First-principles data

[RPBE] TiAlB4 [Pmmm]: average DOS within approximately ±0.2 eV of the Fermi level = 0.154 states/eV per atom
[optB88-vdW] NaLaRu2O6 [I-42m], +1.6% equibiaxial strain in (001): average DOS within approximately ±0.2 eV of the Fermi level = 0.719 states/eV per atom, spin polarization near the Fermi level = -22.42 %, max. atomic spin moment m_s = 1.028 Bohr magnetons
[PW91] NbMoS4, nanosheet, uniaxially strained in-plane by -0.75%, normal to a shortest lattice vector: average DOS within approximately ±0.2 eV of the Fermi level = 0.491 states/eV per atom
[PBE] SrGeCO [R3m]: average DOS within approximately ±0.2 eV of the Fermi level = 1.312 states/eV per atom, average v_F = 1.529 10⁵ m/s
[PBEsol] bismuth vanadate [Cmmm] (remark: doubtful): average DOS within approximately ±0.2 eV of the Fermi level = 0.085 states/eV per atom
[LAK] cubic double perovskite Sr2MnMoO6 [Fm-3m]: average DOS within approximately ±0.2 eV of the Fermi level = 0.326 states/eV per atom, spin polarization near the Fermi level = 6.96 %, max. atomic spin moment m_s = 4.073 Bohr magnetons; vs measured: Sr2MnMoO6 (P21/c): ordered moment = 4.17 μB (for Mn, 1.8 K, neutron powder diffraction)
[LDA] WPCl [P-6m2], pressurized to 0.5 GPa: average DOS within approximately ±0.2 eV of the Fermi level = 0.633 states/eV per atom
[PBEsol] TiMoNb3Ru5 [Pm], uniaxial strain ε = +3% along [100]: average DOS within approximately ±0.2 eV of the Fermi level = 0.758 states/eV per atom
[PBE+D2] VMoN2 [P-6m2]: average DOS within approximately ±0.2 eV of the Fermi level = 0.489 states/eV per atom, average v_F = 4.120 10⁵ m/s
[PBE] TaWCN [Pmm2]: average DOS within approximately ±0.2 eV of the Fermi level = 0.082 states/eV per atom
[LDA] bismuth monotelluride [F-43m]: average DOS within approximately ±0.2 eV of the Fermi level = 0.824 states/eV per atom, average v_F = 6.288 10⁵ m/s
[PBEsol] Zn3Pt3Si2 [Pmmm]: average DOS within approximately ±0.2 eV of the Fermi level = 0.303 states/eV per atom
[RPBE] L12 Ni3Fe [Pm-3m]: average DOS within approximately ±0.2 eV of the Fermi level = 0.710 states/eV per atom, average v_F = 3.447 10⁵ m/s, spin polarization near the Fermi level = -59.24 %, max. atomic spin moment m_s = 3.100 Bohr magnetons; vs measured: ordered moment = 2.99 μB (Cu3Au type, for Fe, ordered state)
[r2SCAN] B19 TiPd [Pmma]: average DOS within approximately ±0.2 eV of the Fermi level = 1.035 states/eV per atom, average v_F = 3.174 10⁵ m/s
[PBEsol] HfMoN2 [P-3m1]: average DOS within approximately ±0.2 eV of the Fermi level = 0.285 states/eV per atom, average v_F = 3.869 10⁵ m/s
[PBE] TiTaMo2 [Pmmm]: average DOS within approximately ±0.2 eV of the Fermi level = 1.164 states/eV per atom, average v_F = 4.631 10⁵ m/s
[PBEsol] TaSiC2 [P3m1], +2.25% equibiaxial strain in (0001): average DOS within approximately ±0.2 eV of the Fermi level = 0.192 states/eV per atom
[PBE] TaW7 [C2/m], -1.5% equibiaxial strain in (001): average DOS within approximately ±0.2 eV of the Fermi level = 0.387 states/eV per atom, E_strained − E_unstrained = 11.60 meV per atom, ⟨σ_∥⟩ (tension positive) = -7.616 GPa
[LDA] PtSe [P63/mmc]: average DOS within approximately ±0.2 eV of the Fermi level = 0.550 states/eV per atom
[PBEsol] PdAuSn6Bi2 [P2], +1.2% equibiaxial strain in (100) (remark: doubtful): average DOS within approximately ±0.2 eV of the Fermi level = 0.385 states/eV per atom
[PBE] CoPdSi2 [P21]: average DOS within approximately ±0.2 eV of the Fermi level = 0.426 states/eV per atom
[r2SCAN] TaMoSeTe3, sheet, +0.5% uniaxial strain in its plane, at right angles to a shortest lattice vector: average DOS within approximately ±0.2 eV of the Fermi level = 0.625 states/eV per atom, E_strained − E_unstrained = 0.192 meV per atom, 2D uniaxial stress σ (positive in tension) = 0.406 N/m
[PBEsol] NbWCN [P3m1]: average DOS within approximately ±0.2 eV of the Fermi level = 0.141 states/eV per atom, Drude ħω_p (rms average over x, y and z) = 2.090 eV, Drude ħω_p (ab-plane component) = 2.256 eV, c-axis Drude plasma frequency = 1.711 eV, mean ρ_0 × λ over crystal directions = 41.52 10⁻¹⁶ Ω m², bulk resistivity × MFP, basal plane = 36.96 10⁻¹⁶ Ω m²
[PBEsol] monoclinic tungsten diphosphide, -1% equibiaxial strain in (100): average DOS within approximately ±0.2 eV of the Fermi level = 0.282 states/eV per atom, E_strained − E_unstrained = 3.859 meV per atom, ⟨σ_∥⟩ (tension positive) = -4.185 GPa